DFT results

When rhombohedral InGe6Te8 (#148) is calculated with r²SCAN+rVV10, the volume per atom is 30.5 Å^3/atom.
When tetragonal AlTa2O6 (#136) is calculated with r2SCAN, the net magnetization is 0.00 μ_B/atom.
We ran r²SCAN+rVV10 on the (110) surface of Rb2HgSnTe4 (I-42m) (remark: about 2.0 eV more on a face of like energy) and found that its χ (semilocal DFT) is 2.62 eV and its semi-local DFT ionization potential (IP) is 3.42 eV.
We ran r2SCAN on trigonal BaPt6B4 (#164) and found that its volume per atom is 16.0 Å^3/atom.
We ran r2SCAN on monoclinic La3Pt4In7(001) (#12) and found that its E_vac − E_F is 3.95 eV.
We ran HSE06 on orthorhombic AlSbTe (#62) and found that its calculated E_g^dir is 1.48 eV.
We ran the study of a defect (r²SCAN, against HSE06's band edges) on a copper interstitial (Cu_i) in cubic Ag3Ge5P6 (#217) and found that its mid-gap defect formation energy in the most favourable chemical-potential limit is 1.47 eV and its ΔE_f of the interstitial (E_F at mid-gap, μ of the pure element) is 0.99 eV.
When triclinic Ni6O7 (#2) is calculated with r2SCAN (remark: the magnetic order is undecided), the largest atom-resolved magnetic moment is 1.58 Bohr magnetons, the J_s is 0.00 T and the energetic preference for ferromagnetism over the lowest-lying alternative ordering is -93 meV per magnetic atom.
When Na3SbSe3 (P213) is calculated with r²SCAN+rVV10, the ΔE_f is -0.99 eV/atom.
We ran r2SCAN on orthorhombic Ti4Mo2Si5 (#72) and found that its volume per atom is 14.5 Å^3/atom.
We ran derived from r²SCAN, and from the RPA on the lowest face (on RPBE's orbitals, with r²SCAN's relaxation) on tetragonal YAg2 (#139) and found that its Rice–Thomson ratio μb/γ (b = atomic spacing, γ = RPA surface energy) is 7.12.
We ran r²SCAN+rVV10 on monoclinic Ga7AsSe20(100) (#8) and found that its surface energy per unit area is 0.17 J m-2.
When La3Mg3Ru2 (C2/m) is calculated with r²SCAN+rVV10, the ΔE_f is -0.17 eV/atom.
We ran PBE0 on triclinic AgHf7O16 (#1) and found that its ΔE_f is -3.06 eV/atom.
We ran r2SCAN on CaSc2O4 (Cmcm) and found that its compression modulus is 162 GPa.
We ran HSE06 on byströmite (magnesium antimonate) and found that its calculated E_g^dir is 3.30 eV, its calculated band-gap energy (incl. SOC) is 3.31 eV, its mass per unit volume is 6.02 g/cm³ and its signed distance to the hull of all other phases (positive above) is -141 meV per atom. As measured, it has an optical gap of 4.3 eV (powder, optical) and a density of 5.7 g/cm³ (bystromite, natural mineral).
When CaCu2Al (R-3m) is calculated with r2SCAN, the average vacancy-set energy is 1.09 eV.
We ran r2SCAN on interstitial Si in MoN2 (P-6m2) and found that its V(host + one Si atom) − V(host) is 15.7 Å^3 and its change in total magnetization of the cell upon insertion of one Si atom is 0.00 Bohr magnetons.
We ran r²SCAN+rVV10 on the (11-20) surface of Ta3Se4 (P63/m) and found that its surface energy per unit area is 0.91 J m-2.
We ran RPBE on trigonal YHf2N3(10-12) (#164) and found that its ΔE_H (RPBE) is -0.419 eV.
When tetragonal ZrTi2Ga5(001) (#139) is calculated with r²SCAN+rVV10, the surface energy per unit area is 1.83 J m-2.
We ran r2SCAN on monoclinic LaTa2O6 (#12) and found that its modulus of rigidity (G) is 65 GPa and its elastic modulus is 168 GPa.
When LuTiTaO6 (P21/c) is calculated with r2SCAN, the ΔE_f is -3.46 eV/atom.
When tetragonal ScZr4N5(001) (#87) is calculated with the study of adsorption in BEEF-vdW (on RPBE's structures), the BEEF-vdW ensemble uncertainty in the O adsorption energy is 0.40 eV.
When tetragonal Ba2Al7Si (#99) (elements: metals) is calculated with r2SCAN, the lowest antisite pair formation energy is 0.05 eV.
When monoclinic RbLaMnWO6 (#4) is calculated with r²SCAN+U, the volume per atom is 13.3 Å^3/atom.
When α-AgSbS2 (C2/c) is calculated with r2SCAN, the volume per atom is 24.3 Å^3/atom. As measured, AgSbS2 (C2/c) has a volume of 23.17 Å³/atom (diffraction).
We ran r2SCAN on monoclinic Ga2(SO4)(TeO3)(OH)2 (#11) and found that its high-frequency dielectric constant ε_∞ (r2SCAN) is 3.21.
We ran r2SCAN on BeSe (P63/mmc) and found that its volume per atom is 14.8 Å^3/atom.
When trigonal CsGeIO6 (#149) is calculated with HSE06, the ΔE_f is -1.02 eV/atom.
We ran the study of a defect (r²SCAN, against HSE06's band edges) on a lithium interstitial (Li_i) in orthorhombic YAl2N3 (#36) and found that its mid-gap defect formation energy in the most favourable chemical-potential limit is 0.37 eV and its ΔE_f of the interstitial (E_F at mid-gap, μ of the pure element) is 0.37 eV.
When BiIrSe (P213) is calculated with r2SCAN, the modulus of rigidity (G) is 76 GPa and the elastic modulus is 191 GPa.